Calculated properties

Mn3GaO6 in Ia-3, no. 206 | HSE06 | theoretical minimum direct energy gap: 2.93 eV
BaLaCuTe3 in Pnma, no. 62 | HSE06 | volume per atom: 32.1 Å³/atom [expt.: volume 32.60 Å³/atom (diffraction)]
LiGaSb4 in F222 | r²SCAN+rVV10 | volumetric mass density: 5.45 g/cm^3 | energy relative to competing phases: 72 meV/atom | atomization energy per atom: 2.80 eV atom⁻¹
vanadium disilicide(0 1 3) in F222, no. 22 | r2SCAN | E_surf: 2.26 J/m^2
platinum diiodide in Pnnm, no. 58 | r2SCAN | volume per atom: 36.2 Å³/atom
LiScGe in P-62m | r2SCAN | magnetization M: 0.00 μB per atom
WBSe3 in P3m1, no. 156 | r²SCAN+rVV10 | bulk elastic modulus: 51 GPa
BaCu in P63/mmc, no. 194 | r2SCAN | bulk elastic modulus: 18 GPa
molybdenum monoboride in Pnma, no. 62 | r2SCAN | enthalpy of formation: -0.49 eV atom⁻¹ [expt.: MoB (phase not stated): formation enthalpy -88 kJ/mol, or -0.456 eV/atom]
CdZn4S5 in R3m, no. 160 | r2SCAN | enthalpy of formation: -0.93 eV atom⁻¹
KTaN2 in I-42d, no. 122 | SCAN | volume per atom: 18.1 Å³/atom
alpha-boric oxide in P3121, no. 152 | r2SCAN (remark: with a line 99% as strong at 723 cm⁻¹) | Raman shift of the most intense line above 50 cm⁻¹: 217 cm-1
MgZn2-type TbRe2 | r2SCAN | bulk elastic modulus: 213 GPa
sulvanite-type copper tantalum selenide, temperature: 900, bands: hse06, carriers: electrons, doping: 19 | phonons at Γ and the response to a field (r²SCAN) | static dielectric constant used in AMSET: 6.8 | effective polar optical phonon energy: 31 meV
CoSnNb2O8 in C2/m | r²SCAN+U | enthalpy of formation: -2.45 eV atom⁻¹
Fe3Te in P4/nmm, no. 129 | r2SCAN | volumetric mass density: 6.34 g/cm^3 | energy relative to competing phases: 75 meV/atom | atomization energy per atom: 4.06 eV atom⁻¹ | DOS at EF: 0.42 per eV per atom